DFT results

tetragonal ordered Mg₀.₂Zn₀.₈Se (#119) (-4.5% (001) biaxial strain) was studied in DFT-PBEsol, where its frequency of the lowest Γ-point optical mode (negative values denote imaginary frequencies) equals 40.70 1/cm, its direction-averaged optical dielectric constant equals 6.845, its direction-averaged n(0) equals 2.616 and its birefringence (ne − no) equals 0.031.
orthorhombic K₂NaLiSSe (#25) was studied in PET-MAD-S 1.6+D3(BJ) (machine-learned potential), where its frequency of the lowest Γ-point optical mode (negative values denote imaginary frequencies) equals 85.19 1/cm.
Within optPBE-vdW, rhombohedral ordered InAs₀.₇₅Sb₀.₂₅ (#160) is found to have a frequency of the lowest Γ-point optical mode (negative values denote imaginary frequencies) of 28.14 1/cm.
Within DFT (r2SCAN), BaSe3 (P-421m) is found to have a frequency of the lowest Γ-point optical mode (negative values denote imaginary frequencies) of 57.73 1/cm, a direction-averaged lattice contribution to the thermal conductivity at 300 K of 1.031 W/mK, a κL perpendicular to c at 300 K of 1.066 W/mK, a phonon thermal conductivity along the c-axis at 300 K of 0.963 W/mK and a direction-averaged lattice contribution to the thermal conductivity at 300 K with every element isotopically pure of 1.036 W/mK. Experiment gives it a thermal conductivity of 1.07 W/(m K) (polycrystal, 295 K, total thermal conductivity of a semiconductor).
BaIn2Ga2 (I4/mmm) (+3.6% biaxial strain in the (110) plane) was studied in hybrid DFT (HSE06), where its frequency of the lowest Γ-point optical mode (negative values denote imaginary frequencies) equals 38.47 1/cm.
cubic TiOsCoGa (#216) (keeping the TiFeCoGa lattice) was studied in DFT-PBEsol, where its frequency of the lowest Γ-point optical mode (negative values denote imaginary frequencies) equals 256.9 1/cm.
hexagonal V₄C₂SSe (#187) was studied in MACE-MPA-0 (machine-learned potential), where its frequency of the lowest Γ-point optical mode (negative values denote imaginary frequencies) equals 95.15 1/cm.
Within DFT-PBEsol, RbInSe (Cmcm) is found to have a frequency of the lowest Γ-point optical mode (negative values denote imaginary frequencies) of 41.29 1/cm.